Computed values

Calculations on TaMo4 (space group Fmmm) with PBEsol yield a mean density of states in a window of roughly ±0.2 eV centred on EF of 0.542 states/eV per atom.
Calculations on InCl (space group Cmcm) with rev-vdW-DF2 yield a G_VRH of 7.25 GPa, a Young's modulus (Voigt–Reuss–Hill average) of 19.04 GPa, a Poisson's ratio νH in the Hill approximation of 0.314, a polycrystalline P-wave velocity of 2.514 km/s and a S-wave velocity of the polycrystalline material of 1.309 km/s.
With Tersoff (force field), we obtain for 8H-SiC (-1.6% uniaxial strain along [1-100]) an average volume per atom of 10.0 Å³ per atom. When unstrained SiC (8-layer polytype, P63mc) is measured, the volume is 10.34 Å³/atom (diffraction).
With GW (G0W0@PBE), we obtain for Mg2Hg3Se5 (space group Imm2) a theoretical band gap of 0.88 eV.
With revPBE, we obtain for ordered Ti₀.₅Hf₀.₅ (space group Pmm2) a mean density of states in a window of roughly ±0.2 eV centred on EF of 0.877 states/eV per atom.
With CHGNet 0.3.0 (machine-learned potential), we obtain for PdPt (space group P4/mmm) (on the lattice of NiPt) (remark: without LO-TO splitting) an ω_max(Γ) of 276 cm^-1.
With PET-OMAD-S (machine-learned potential), we obtain for BiAs (space group R3m) a lowest Γ-point phonon frequency excluding acoustic modes (imaginary reported as negative) of 102.3 cm^-1.
With PBE, we obtain for AlB₂N₃ (space group Imm2) a lowest Γ-point phonon frequency excluding acoustic modes (imaginary reported as negative) of 352.7 cm^-1, a mean high-frequency relative permittivity of 4.779 and a long-wavelength refractive index n∞ averaged over polarisation directions of 2.186.